Compound	Symmetry	Case	Theory	Remark	Result	experiment
alpha-trisilicon tetranitride	-	-0.5% (11-20) biaxial strain	DFT (PBEsol)	doubtful	directionally averaged hole effective mass (harmonic mean) 1.349 m_e	-
InCe3	Pm-3m	+1.5% (110) biaxial strain, out-of-plane dimension fixed	DFT (PBEsol)	-	N(E) within ~0.2 eV of EF 3.333 states/eV per atom; average band velocity magnitude at EF 1.205 10⁵ m/s; spin polarisation near the Fermi level 38.57 %; highest spin moment of any atom 0.684 Bohr magnetons; total energy per atom referenced to zero strain 3.236 meV atom⁻¹; ⟨σ∥⟩ (tension positive) 1.758 GPa	-
Cu2ZnSnSe4	I-42m	-	PET-OMat-S+D3(BJ) (machine-learned potential)	-	cell volume per atom 22.9 Å³ per atom	volume = 22.93 Å³/atom (diffraction)
CaCO3	Pnma	+2.4% biaxial strain in the (001) plane, other dimensions held	r2SCAN meta-GGA	-	calculated band gap 5.50 eV	-
B33 NiZr	Cmcm	-	DFT-LDA	-	N(E) within ~0.2 eV of EF 0.676 states/eV per atom; average band velocity magnitude at EF 3.138 10⁵ m/s	-
NiCo2Mn3	P4/mmm	-0.8% (001) biaxial strain	DFT (PBE)	-	calculated band gap 0.00 eV	-
AlGaLi2Ge2	F-43m	-	DFT (PBE)	-	formation energy per atom -0.27 eV/atom	-
dhcp La	P63/mmc	started as P63/mmc	DFT (PBEsol)	-	elastic constant C33 62.96 GPa; elastic constant C44 15.92 GPa; energy with respect to the hexagonal close-packed structure -36.64 meV atom⁻¹; isotropic Poisson ratio (VRH) 0.208; polycrystalline longitudinal sound velocity 2.790 km s⁻¹; transverse wave speed cT in a polycrystalline solid 1.694 km s⁻¹	Poisson's ratio = 0.288 (A3 (hexagonal)), longitudinal speed of sound = 2770 m/s (hexagonal, 293 K), transverse speed of sound = 1.486 km/s (293 K)
NiTi2HfSi4	Pm	-	LAK	doubtful: it includes the strain energy of another functional's geometry	formation energy per atom -0.46 eV/atom	-
CrMo4Zr3N8	P3m1	uniaxially strained by -1.6% along [0001]	DFT (PBEsol)	doubtful	average lateral strain 0.507 %	-
VLi2F6	P42/mnm	-	r2SCAN meta-GGA	-	magnetization M 0.11 Bohr magnetons per atom	-
ZnCr4GeC2	P-6m2	-	DFT (PBEsol)	-	N(E) within ~0.2 eV of EF 0.817 states/eV per atom	-
MoWSe2Te2	P3m1	-	DFT-LDA	-	calculated smallest direct gap 1.181 eV	-
WGeSi	I4mm	+0.5% biaxial strain in the (001) plane	PET-OMAD-S (machine-learned potential)	-	total energy per atom referenced to zero strain 0.964 meV atom⁻¹; ⟨σ∥⟩ (tension positive) 2.159 GPa	-
WO2 (tungsten(IV) oxide)	P42/mnm	keeping the GeO2 lattice	DFT (PBEsol)	-	average nearest-neighbor distance 1.845 Å; mean bond length between the W site and its 6 nearest neighbours 1.903 Å	-
Fe3NiN	Pm-3m	-	rSCAN	-	magnetization M 1.73 Bohr magnetons per atom	saturation moment per atom = 1.44 μB
Au3InO2	Pmma	uniaxially strained by +1.5% along [001]	DFT (PBEsol)	-	cell volume per atom 18.7 Å³ per atom	-
Pt3HfSe8	-	2D sheet, isotropic in-plane strain of +1.6%	DFT (PBE)	-	E_vac − E_CBM 4.76 eV	-
Ga2Sn2Te5	P-3m1	keeping the Ge2Ga2Te5 lattice	r2SCAN+SOC	doubtful	density of states at the Fermi level 0.445 states/eV per atom	-
Al2Ru6Nb3Ti	P-3m1	-	DFT (PBEsol)	-	formation energy per atom -0.59 eV/atom	-
SnGeSb4Te8	-	2D sheet, ε = +2% along the shortest lattice translation, zero transverse strain	DFT (PBE)	-	E_vac − E_CBM 4.39 eV	-
Hf2Si4C5	R-3m	-	DFT-LDA	-	N(E) within ~0.4 eV of EF 0.200 states/eV per atom	-
LiF (lithium fluoride)	Fm-3m	uniaxially strained by -1% along [001]	PBEsol+D3	-	cell volume per atom 7.8 Å³ per atom	unstrained LiF (Fm-3m): volume = 8.17 Å³/atom (diffraction)
TiScN2	P4/mmm	-	DFT-LDA	-	density of states at the Fermi level 0.278 states/eV per atom; average band velocity magnitude at EF 6.700 10⁵ m/s; arithmetic mean of the Voigt and Reuss shear moduli 199.8 GPa; Hill Young's modulus EH 480.8 GPa; elastic constant C11 523.1 GPa; elastic constant C12 163.5 GPa	-